{"formula": "Au1 Sn2", "sg": "I4/mmm", "case": "biaxially strained by -3.6% in the (001) plane, cell otherwise fixed", "xc": "GGA-PBEsol", "calculated band gap [eV]": 0.0, "observed": "unstrained Au1 Sn2 (Pbca): band gap = 0 eV (a metal, no gap)"}
{"formula": "ordered AlP0.25Sb0.75", "sg": "Pmm2", "xc": "PBE0", "calculated band gap [eV]": 2.0}
{"formula": "Nb2 Si4 Ta1 Ti1", "sg": "Pmm2", "case": "-1% [100] uniaxial strain", "xc": "GGA-PBEsol", "calculated band gap [eV]": 0.0}
{"formula": "Cu3Se2", "sg": "Cmm2", "xc": "GGA-PBE", "remark": "doubtful: it relaxed to a cell whose proportions differ from the given one's by over 8%", "calculated band gap [eV]": 0.0}
{"formula": "N1 W1", "sg": "I4/mmm", "case": "under biaxial strain of +1.2% in the (001) plane", "xc": "LAK", "calculated band gap [eV]": 0.0}
{"formula": "Al2 Bi1 La1 O6", "sg": "R32", "xc": "GGA-PBEsol", "calculated band gap [eV]": 2.6}
{"formula": "litharge (PbO)", "xc": "DFT-LDA", "calculated band gap [eV]": 1.0, "observed": "band gap = 1.9 eV (litharge (α, tetragonal))"}
{"formula": "Cd1 O3 Si1", "sg": "Pmn21", "case": "under 2 GPa pressure", "xc": "HSE06 hybrid DFT", "calculated band gap [eV]": 3.4, "observed": "Cd1 O3 Si1 (P21/c) at ambient pressure: band gap = 5.1 eV (powder, 10 K, synchrotron UV-VUV luminescence excitation edge)"}